Simulation summary

an optimally tuned hybrid with spin-orbit coupling run on Li4ZnAs2 (space group R3m) finished: calculated bandgap energy = 1.47 eV
HSE06 run on Rb2Tl3InCr6O24 (space group P-3) finished: calculated bandgap energy = 3.10 eV
HSE06 run on PtTe2Br6 (space group P-1, #2) finished: calculated bandgap energy = 2.11 eV
HSE06 run on Rb3TlCl4 (space group P4/mmm, #123) finished: calculated bandgap energy = 4.74 eV
HSE06 run on CaSnI4 (space group Pmma, #51) finished: calculated bandgap energy = 1.78 eV
DD-r2SCANH with spin-orbit coupling run on LaCoO3 (space group R-3c) finished: calculated bandgap energy = 1.91 eV [measured: band gap 0.3 eV (at an unstated temperature, by optical conductivity)]
G0W0 with spin-orbit coupling run on CsRbBr5Cl (space group R3m) finished: calculated bandgap energy = 4.36 eV
DD-r2SCANH with spin-orbit coupling run on ReSi2O3(PO4)3 (space group P-1) finished: calculated bandgap energy = 5.74 eV
HSE06 run on NbOBr2 (space group C2, #5) finished: calculated bandgap energy = 1.78 eV
HSE06 run on Nb3O4N2Br (space group Pmm2, #25) finished: calculated bandgap energy = 1.75 eV
rev-vdW-DF2 run on CdPSeS2 (space group C2/m, #12) finished: calculated bandgap energy = 1.39 eV
HSE06 run on LaAuOTe (space group P4/nmm) finished: calculated bandgap energy = 1.63 eV
HSE06 run on K3ScV2O8 (space group P-3m1, #164) finished: calculated bandgap energy = 4.71 eV
HSE06 run on Ba2Mn2Sb2O (space group P63/mmc, #194) finished: calculated bandgap energy = 1.34 eV [measured: band gap 0.59 eV (single crystal, transport gap)]
r²SCAN run on SrZn(CN2)2 (space group Cmc21) finished: calculated bandgap energy = 3.50 eV
r2SCAN+rVV10 run on LaHfN2 (space group R-3m) finished: calculated bandgap energy = 0.00 eV
HSE06 run on LiInPo2 (space group I-42d) finished: calculated bandgap energy = 1.28 eV
HSE06 run on Na7(HPO4)2(PO4) (space group Pmn21, #31) finished: calculated bandgap energy = 5.37 eV
HSE06 run on Na2HgSnTe4 (space group I-42m, #121) finished: calculated bandgap energy = 0.70 eV
HSE06 run on K2Zn2O(SO4)2 (space group I4, #79) finished: calculated bandgap energy = 3.98 eV
r²SCAN run on Na13Li7As (space group P4/mmm, #123) finished: calculated bandgap energy = 0.00 eV
HSE06 run on Cu2ZnHfTe4 (space group P-42m, #111) finished: calculated bandgap energy = 2.17 eV
GW (G0W0@r2SCAN) run on RbAlTiO4 (space group Cm, #8) finished: calculated bandgap energy = 6.98 eV
HSE06 run on Ba3In2N4 (space group C2/c) finished: calculated bandgap energy = 2.04 eV
r²SCAN run on La2HgO2Se2 (space group P42/nmc, #137) finished: calculated bandgap energy = 1.76 eV
r2SCAN+rVV10 run on Ba2PbO3 (space group Cm, #8) finished: calculated bandgap energy = 2.75 eV
DD-r2SCANH with spin-orbit coupling run on MgZnSn2O6 (space group R3, #146) finished: calculated bandgap energy = 4.73 eV
HSE06 run on SrB2C2 (space group I4/mcm, #140) finished: calculated bandgap energy = 0.86 eV
DD-r2SCANH with spin-orbit coupling run on SnWO4 (space group Pmmn, #59) finished: calculated bandgap energy = 4.89 eV [measured: SnWO4 (β (cubic), P213): band gap 2.7 eV (direct, approximate)]
HSE06 run on DySBr (space group Pmmn, #59) (remark: 4f levels left out) finished: calculated bandgap energy = 3.78 eV
HSE06 run on Cu2ZnSiSe4 (space group I-4, #82) finished: calculated bandgap energy = 1.97 eV [measured: Cu2ZnSiSe4 (wurtz-stannite, Pmn21): band gap 2.2 eV (300 K, indirect)]
LAK run on NaMg4AlP4 (space group P-3m1, #164) finished: calculated bandgap energy = 1.14 eV